Within WC, rhombohedral In2Si5 in R-3m, rhombohedral (remark: doubtful) is found to have a density of states within about 0.2 eV of the Fermi level of 0.386 states/eV per atom.
trigonal CaYCu2Sn2 in P-3m1, trigonal was studied in PBEsol (remark: without LO-TO splitting), where its highest zone-center phonon frequency equals 200 cm-1.
tetragonal SrNiCoSn2 in P4/nmm, tetragonal was studied in r2SCAN, where its volume equals 21 Å³/atom.
Within r2SCAN, tetragonal Ti4Cu3 in I4/mmm, tetragonal is found to have a lattice constant a of 3.034 Å, a lattice constant c of 22.28 Å, a density of 6.188 g/cm³ and a mean distance to the nearest neighbour of 2.621 Å.
rhombohedral GaAl2B2Sb5 in R3m, rhombohedral (R3m ordering, 10% unlike pairs) was studied in r2SCAN, where its density equals 5.052 g/cm³, its mean distance to the nearest neighbour equals 2.453 Å, its lattice constant a equals 4.104 Å and its lattice constant c equals 102.0 Å.
Within vdW-DF3-opt2, triclinic C12H18Cd2Cl4N6Se2 in P-1, triclinic (remark: doubtful) is found to have a mean electron effective mass of 2.88 m_e.
Within TASK, FeNb2O6 in P42/mnm is found to have a net magnetic moment of 0.4 μB/atom.
Within PET-OMat-S (machine-learned potential), mu-Nb6Co7 in R-3m is found to have a volume of 14 Å³/atom.
tetragonal Pt2CoAl3 in P4/mmm, tetragonal (with the lattice vectors of Rh2CoAl3) was studied in OFR2, where its density of states within about 0.2 eV of the Fermi level equals 0.376 states/eV per atom, its spin polarisation near the Fermi level equals -12.49 % and its largest spin moment on one atom equals 0.836 μB.
Ta2SnSe4 in Imm2 was studied in SevenNet-0 (machine-learned potential), where its bulk modulus equals 53 GPa.
Within PBEsol, monoclinic HfVO4 in C2/m, monoclinic (under biaxial strain of +2.4% in the (001) plane) is found to have a largest spin moment on one atom of 0.976 μB, an energy relative to the unstrained cell of 13.38 meV/atom and a mean in-plane stress, positive in tension of 6.971 GPa.
Within HSEsol, CsHgTlCl6 in P312 (+2% uniaxial strain along [11-20]) is found to have a theoretical band gap of 3.2 eV.
tetragonal CeRuSbO in P4/nmm, tetragonal was studied in PBEsol, where its formation energy equals -1.6 eV/atom.
Within r2SCAN, Hf2ZrMo3N6 in P-62m is found to have a formation energy of -1.1 eV/atom.
rhombohedral NiAgRh5 in R3m, rhombohedral (with the lattice vectors of NiAgCu5) was studied in PBEsol, where its theoretical band gap equals 0.0 eV.
Within SOGGA, Hf2Ti2Si3 in C2/m is found to have a formation energy of -0.7 eV/atom.
Within PET-OMat-S (machine-learned potential), HfFe4Zr in F-43m (on the lattice of HfFe4Pd) is found to have a bulk modulus of 105 GPa.
Within LDA, trigonal Pd5Ni2Si2Ge2 in P3m1, trigonal is found to have a density of states within about 0.4 eV of the Fermi level of 0.382 states/eV per atom.
Within r2SCAN, monoclinic Ag4SeF2 in P21/m, monoclinic is found to have a shortest distance from Ag to another atom of 2.136 Å.
Within r2SCAN, tetragonal Co2B (dicobalt boride) in I4/mcm, tetragonal (7.5 GPa) is found to have a volume of 8 Å³/atom. In experiments on Co2B (I4/mcm) at ambient pressure, the volume is 8.85 Å³/atom (diffraction).
rhombohedral BaSrIrMg in R3m, rhombohedral was studied in r2SCAN, where its theoretical band gap equals 0.0 eV.
tetragonal Pd2AuIn in P4/mmm, tetragonal was studied in SCAN+rVV10, where its volume equals 16 Å³/atom.
Within HSE06, monoclinic ordered Mg0.25Zn0.75Se0.125S0.125Te0.75 in Cm, monoclinic (with the lattice vectors of Cd2Zn6SeSTe6) is found to have a theoretical band gap of 2.1 eV.
orthorhombic In5GaAs3Sb3 in Pmm2, orthorhombic (under biaxial strain of -0.75% in the (100) plane) was studied in r2SCAN, where its energy relative to the unstrained cell equals 1.136 meV/atom and its mean in-plane stress, positive in tension equals -0.738 GPa.